Computed values

We ran GGA-PBE on Al1 As1 Bi1 In1 in P3m1, No. 156 (fixed InAlAsSb cell) and found that its DOS near EF (about ±0.2 eV) is 0.165 states/eV per atom and its average Fermi velocity is 3.292 10⁵ m/s.
We ran GGA-PBE on TaMoN2 in R-3m and found that its formation energy is -0.43 eV atom⁻¹.
When pyrite-type palladium diselenide is calculated with r²SCAN+rVV10, the compression modulus is 98 GPa.
When stishovite (silicon dioxide) is calculated with GGA-PBE, the cell volume per atom is 8.1 Å³ per atom. When it is measured, the volume is 7.77 Å³/atom (diffraction).
When K3NaCr2O8 in P-3m1 (+2% uniaxial strain along [0001]) is calculated with GGA-PBEsol, the cell volume per atom is 15.9 Å³ per atom. As measured, unstrained K3NaCr2O8 (P-3m1) has a volume of 15.97 Å³/atom (diffraction).
When C1 Ge2 Sn1 in P3m1, No. 156 is calculated with MACE-MPA-0 (machine-learned potential) (remark: doubtful: it includes the strain energy of another functional's geometry), the formation energy is 0.48 eV atom⁻¹.
When Hf1 O7 Ti1 Y2 in Cm, No. 8 (at 2.5 GPa) is calculated with GGA-PBE, the electron effective mass m* is 2.48 m_0.
When Cd1 Te2 Zn1 in P3m1, No. 156 (biaxial ε∥ = -1%, (0001) plane) is calculated with r²SCAN, the theoretical bandgap energy is 1.22 eV.
We ran B3LYP on Ge1 O4 Ti1 in Cmmm, No. 65 (biaxial ε∥ = -2%, (100) plane) and found that its theoretical smallest direct gap is 3.178 eV.
We ran HSEsol on an atomically thin sheet of tungsten telluride (WTe2) (in-plane strain: +0.5%, biaxial) (remark: doubtful: the step to a band edge, which was taken from another method's bands, may not hold here) and found that its electron affinity is 3.45 eV.
We ran GGA-PBE on Al1 N4 Y3 in R-3m, No. 166 (fixed Y3ScN4 cell) and found that its mean nearest-neighbour (NN) spacing is 2.388 Å and its average distance from the Al site to its 6 nearest neighbors is 2.283 Å.
When Ge2 Hf1 O8 Zr1 in I-4, No. 82 (biaxial ε∥ = +1.5%, (001) plane) is calculated with SevenNet-0 (machine-learned potential), the cell volume per atom is 10.9 Å³ per atom.